1. La2PI2 (space group P-3m1): phonons alone in PBEsol, at 300 K electron MFP at 300 K 8.6 nm
2. BeSiP2 (space group I-42d): r²SCAN r2SCAN λep at a hole doping of 0.1 h⁺/atom 0.48, logarithmic average phonon frequency ω_log at 0.1 holes per atom in r2SCAN 34.2 meV, anisotropic Tc at a doping of 0.1 holes per atom (r2SCAN) 3.5 K, r2SCAN Tc for p-type doping of 0.1 holes per atom 3.5 K
3. Tl4V2O7 (space group R-3m): r²SCAN+rVV10, averaged at 300 K avg. mh* 0.82 m₀
4. ThAu2Si2 (space group I4/mmm): r²SCAN ρ 11.83 g cm⁻³, decomposition energy ΔEd (compound minus competing phases) 2 meV/atom, atomisation energy per atom 4.98 eV atom⁻¹, electronic density of states at the Fermi level N(EF) 0.30 per eV per atom
5. Zr5BBi3 (space group P63/mcm): a learned potential, Reuss's bound at 300 K, on a structure that the potential relaxed and DFT didn't KR (300 K, MLIP) 109.6 GPa
6. Cs2P3 (space group Fmmm): r²SCAN ρ 3.28 g cm⁻³, decomposition energy ΔEd (compound minus competing phases) -65 meV/atom, atomisation energy per atom 2.92 eV atom⁻¹
7. CrSiTe3 (space group R-3), double counting: following, kelvin: 600: PBEsol+DMFT at 600 K, paramagnetic energy gap from paramagnetic DMFT 0.6 eV, largest dynamically screened local magnetic moment along a single axis in the paramagnetic phase (DMFT) 3.4 Bohr magnetons, largest unscreened (instantaneous) local moment along one axis within DMFT 3.63 Bohr magnetons [experiment: CrSiTe3 (layered rhombohedral R-3): band gap = 0.4 eV (single crystal, 300 K, UV-visible absorption)]
8. TbSc4S5 (space group R-3m): anisotropic Eliashberg theory in r²SCAN Tc (anisotropic Eliashberg, r2SCAN) 0.9 K
9. Mg4HgIn (space group Amm2): PBEsol resistivity of a square wire of width 8 nm at 300 K 16.3 μΩ·cm
10. RbMgAs (space group P4/nmm): HSE06 calculated smallest direct band-gap energy Eg,dir 1.85 eV
11. anti-K2NiF4-type Ca4Bi2O: r²SCAN ρ 5.33 g cm⁻³, atomisation energy per atom 3.98 eV atom⁻¹
12. Zr6RuPb2 (space group P-62m): derived from r²SCAN and from Eliashberg theory (on PBEsol's linear response) thermodynamic critical field μ₀H_c(T = 0 K) 101 mT
13. LiRh3H8 (space group Pm-3m): r²SCAN with the coupling to phonons r2SCAN Sommerfeld coefficient 22.96 mJ/(mol K²)
14. PrAgAs2 (space group Pnma): r²SCAN ρ 7.43 g cm⁻³, decomposition energy ΔEd (compound minus competing phases) -17 meV/atom, electronic density of states at the Fermi level N(EF) 0.11 per eV per atom
15. Ni5InP (space group P4/mmm): r²SCAN electrical resistivity of a square nanowire 8 nm wide at 300 K (r2SCAN) 31.1 μΩ·cm
16. Sr2BN2(N3) (space group C2/m): HSE06 calculated bandgap energy 3.6 eV